Simulation summary

DFT (r2SCAN) gives a (115)-oriented surface of tetragonal ZrNi$_{15}$Sn$_4$ (P4/mmm, #123) (no spin) a specific surface energy of 1.69 J/m^2.
r²SCAN+U+rVV10 predicts that monoclinic CuC$_2$H$_3$PO$_3$·H$_2$O (P2$_1$/c, #14) (remark: the magnetic order is undecided) has a maximum atomic magnetic moment μ$_{max}$ of 0.71 μB, a J$_s$ of 0.00 T and an energetic preference for ferromagnetism over the lowest-lying alternative ordering of 0.0 meV per magnetic atom.
DFT (r2SCAN) predicts that the Nd-Co-Ga compound NdCo₉Ga₄ (I4/mcm) (remark: 4f moments left out; the magnetic order is undecided) has a maximum atomic magnetic moment μ$_{max}$ of 1.93 μB, a J$_s$ of 0.86 T, a spin polarization ratio at the Fermi energy (absolute value) of 39 % and an energetic preference for ferromagnetism over the lowest-lying alternative ordering of 2 meV per magnetic atom.
DFT (r2SCAN) gives FeSi2 (Cmce) a ΔH$_f$ of -0.28 eV atom⁻¹. In the lab, FeSi2 (Cmce) shows a formation enthalpy of -19.4 kcal/mol (β-lebeauite, 298 K).
DFT (r2SCAN) predicts that monoclinic TiNb$_2$C$_2$ (C2/m, #12) has a crystal density of 6.69 g/cc, a formation energy ΔE$_{cp}$ relative to the most competing phases of 15 meV atom⁻¹, a cohesive energy (E$_{coh}$) of 7.30 eV atom⁻¹ and a density of states at the Fermi level of 0.43 per eV per atom.
DFT (r2SCAN) predicts that monoclinic BaPd$_3$P$_2$ (C2/m, #12) has a ΔH$_f$ of -0.78 eV atom⁻¹.
DFT (r2SCAN) gives monoclinic AgPtO$_2$ (P2/m, #10) a ΔH$_f$ of -0.46 eV atom⁻¹.
DFT (r2SCAN) predicts that the (0001) surface of Na2Mg(CO3)2 (R-3) has a specific surface energy of 0.34 J/m^2.
r²SCAN+U predicts that monoclinic Li$_5$Ni$_5$Sn$_2$O$_{12}$ (C2, #5) has a bulk modulus of 142 GPa.
DFT (r2SCAN) gives the (11-20) surface of Ti6GeN (R-3m) a specific surface energy of 2.36 J/m^2.
DFT (r2SCAN) gives orthorhombic MnNiAs (Pnma, #62) a shear modulus of elasticity of 40 GPa and an elastic modulus (E) of 108 GPa.
r²SCAN+U gives monoclinic NaLi$_2$Cu(CO$_3$)(PO$_4$) (P2$_1$/m, #11) a maximum atomic magnetic moment μ$_{max}$ of 0.73 μB, a J$_s$ of 0.00 T and an energetic preference for ferromagnetism over the lowest-lying alternative ordering of -12 meV per magnetic atom.
r²SCAN+rVV10 predicts that a (001)-oriented surface of orthorhombic Nd$_3$Bi$_7$ (Immm, #71) has a specific surface energy of 0.70 J/m^2.
r²SCAN+U predicts that monoclinic manganese(II) arsenate (Mn$_3$(AsO$_4$)$_2$) (P2$_1$/c, #14) has an atomic volume of 13.2 Å³/atom. Experimentally, it has a volume of 13.09 Å³/atom (296 K, diffraction).
DFT (r2SCAN) predicts that a (110)-oriented surface of MoSi2-type Ti$_2$Pd (I4/mmm, #139) has a workfunction of 4.08 eV.
the calculation of canting by spin-orbit coupling (symmetry alone) gives La3MnFeSe7 (P63) a canting angle of 0.00 degrees, a weak ferromagnetic component of the moment per magnetic ion of 0.000 μB and a net magnetization μ_0M due to spin canting of 0 mT.
DFT (r2SCAN) gives 6H-BaFeO3 (P63/mmc) a magnetic moment of 0.67 μB/atom. As measured, BaFeO3 (cubic perovskite, Pm-3m) has a saturation moment per atom of 0.7 μB (powder, in a saturating field, magnetisation).
DFT (r2SCAN) gives orthorhombic cesium ruthenate (Cs$_2$RuO$_4$) (Pnma, #62) a bulk modulus of 23 GPa.
r²SCAN+rVV10 predicts that CuS2 (Pnnm) has a crystal density of 4.38 g/cc, a formation energy ΔE$_{cp}$ relative to the most competing phases of -21 meV atom⁻¹, a cohesive energy (E$_{coh}$) of 3.64 eV atom⁻¹ and a density of states at the Fermi level of 0.41 per eV per atom. When CuS2 (pyrite type, Pa-3) is measured, the density is 4.24 g/cm³.
DFT (r2SCAN) gives Cu2Sb-type manganese aluminum germanide (P4/nmm, #129) a magnetic moment of 0.79 μB/atom. Experimentally, it has a saturation moment per atom of 0.567 μB (Cu2Sb type, spontaneous moment).
DFT (r2SCAN) predicts that HfTiN2 (P4/mmm) has a shear modulus of elasticity of 181.4 GPa and an elastic modulus (E) of 448 GPa.
diffusion Monte Carlo on cohesion (with LDA's fixed nodes, against r²SCAN+rVV10) gives monoclinic Ba$_2$SiSe$_4$ (P2$_1$/m, #11) a cohesive energy correction ΔE$_{coh}$ from diffusion quantum Monte Carlo of -0.18 eV atom⁻¹.
DFT (r2SCAN) gives a (0001)-oriented surface of trigonal Zr$_2$CoCuSn$_2$ (P3m1, #156) a specific surface energy of 1.66 J/m^2.
DFT (r2SCAN) gives a (11$\bar{2}$3)-oriented surface of beta′-Mg$_9$Si$_5$ a specific surface energy of 0.87 J/m^2.
DFT (r2SCAN) gives tetragonal KCu$_4$Se$_3$ (P4/mmm, #123) a calculated bandgap energy of 0.00 eV. When KCu4Se3 (P4/mmm) is measured, the band gap is 0 eV (metallic, no gap).
DFT (r2SCAN) gives Ag2MgScF7 (Imm2) an atomic volume of 13.7 Å³/atom.
DFT (r2SCAN) gives the (10-10) surface of RuOs (P-6m2) a specific surface energy of 3.45 J/m^2.
DFT (r2SCAN) gives GaZrNbO6 (P42nm) a magnetic moment of 0.00 μB/atom.
r²SCAN+rVV10 predicts that monoclinic Ba$_2$Bi$_2$O$_2$Te$_3$ (C2/m, #12) has a magnetic moment of 0.00 μB/atom.
DFT (r2SCAN) predicts that the (0001) surface of CoMnN2 (R-3m) has a specific surface energy of 1.71 J/m^2.
DFT (r2SCAN) gives a (010)-oriented surface of orthorhombic MgAl$_2$GeN$_4$ (Pmn2$_1$, #31) an IP of 4.91 eV.
r²SCAN+DMFT at 600 K with a fixed double counting gives hexagonal FeGa$_6$Si$_2$ (P$\bar{6}$2m, #189) a relative DMFT spectral weight of the magnetic ions at the poorer gap edge (taken as 0 for no gap or a gap set by a wide band) of 0.00 %.